DFT results

| compound | symmetry | system | method | result | expt. |
|---|---|---|---|---|---|
| cadmium oxide | F-43m, cubic | under 6 GPa pressure | WC | volume 15.4 Å³ per atom | CdO (Fm-3m) at ambient pressure: volume 12.94 Å³/atom (diffraction) |
| SrPd7 | Fm-3m | on the lattice of CaPd7 | DFT-PBEsol | electron-phonon coupling constant λ 0.257; electrons' mean free path at 300 K 6.078 nm | - |